Simulation summary

Crystal; Symmetry; System; Method; Result; measured
In₂Se₃; P2₁/c, #14; -; HSE06; computed band gap 1.50 eV; In2Se3 (α): band gap = 1.2 eV
Cs3Bi; Pm-3m; -; HSE06; computed band gap 0.00 eV; Cs3Bi (phase not stated): band gap = 0.5 eV
(110)-oriented Sc₄Os₃In surface; Cmmm, #65; -; r²SCAN; surface energy 1.79 J/m²; -
Hf2Ta2PdSe; P4/nmm; -; rev-vdW-DF2; magnetic moment 0.00 μB per atom; -
YZrRh2; Amm2; -; r²SCAN; "density 8.34 g/cm³; energy above competing phases 86 meV/atom; cohesive energy 5.96 eV/atom; states at Fermi level 0.64 per eV per atom"; -
Mn₉Pd₁₀Ge₈; R3m, #160; -; r²SCAN; "density 8.69 g/cm³; energy above competing phases 25 meV/atom; cohesive energy 4.14 eV/atom; states at Fermi level 0.22 per eV per atom"; -
Na₃As; Fm3̄m, #225; -; the study of doping limits (r2SCAN+rVV10, against HSE06's band edges); n-type doping limit below the conduction-band bottom 0.33 eV; -
Ba2AgGaO4; P4/mmm; elements: metals; r²SCAN; energy of the cheapest swap of two unlike atoms 3.56 eV; -
(101̄1)-oriented ZrRuB surface; P6̄2m, #189; -; r²SCAN; work function 3.81 eV; -
V₇Si; I4/mmm, #139; -; r²SCAN; "elongation of the equilibrium shape 1; flatness of the equilibrium shape 1.06; mean surface energy of the equilibrium shape 2.64 J/m²; formation energy of a 5 nm particle 0.072 eV per atom; sphericity of the equilibrium shape 0.97"; -
Zr2Ni2Sn; P42/mnm; -; r²SCAN; volume 17.0 Å³ per atom; Zr2Ni2Sn (P4/mbm): volume = 17.05 Å³/atom (diffraction)
GeSiS₃; P2₁, #4; -; r2SCAN+rVV10; formation energy -0.52 eV per atom; -
BaBe₂Sb₂; P3̄m1, #164; -; r2SCAN+rVV10; formation energy -0.41 eV per atom; -
Ca4TiN4; P-1; -; r²SCAN; "density 3.11 g/cm³; energy above competing phases -51 meV/atom; cohesive energy 4.93 eV/atom"; -
(210)-oriented ordered Ge₀.₂₅Si₀.₇₅C surface; Pmn2₁, #31; -; r2SCAN+rVV10; surface energy 2.69 J/m²; -
Sc₅Ir₄Ga; Pmma, #51; -; r²SCAN; "shear modulus 61 GPa; Young's modulus 161 GPa"; -
SrLaPTe; Pmmn; -; HSE06+D3; "computed least direct gap 1.24 eV; density 5.24 g/cm³; energy above competing phases 95 meV/atom"; -
ScTaAl₂; P4/mmm, #123; -; r²SCAN; "shear modulus 77 GPa; Young's modulus 190 GPa"; -
CsY₃S₄; R3̄m, #166; -; r2SCAN+rVV10; computed band gap 0.00 eV; -
Mg₄Co₇P₆; Im3̄m, #229; -; r²SCAN; computed band gap 0.00 eV; -
La₂O₂(O₂); C2/m, #12; -; r²SCAN; volume 15.5 Å³ per atom; -
LaYCdSe₄; Imma, #74; neutral Se vacancy, Se-rich limit; r2SCAN+rVV10; formation energy 3.10 eV; -
chalcopyrite BeSnP₂; -; -; the study of doping limits (r2SCAN, against HSE06's band edges); "n-type doping limit below the conduction-band bottom -0.02 eV; p-type doping limit above the valence-band top -0.08 eV; lower doping limit -0.08 eV"; -
Ga2Al2Ge3SiSe4; R3m; (0001) surface, against: TiO2; HSE06, as a correction to r2SCAN+rVV10; "ionisation energy by HSE06 5.21 eV; electron affinity by HSE06 3.87 eV"; -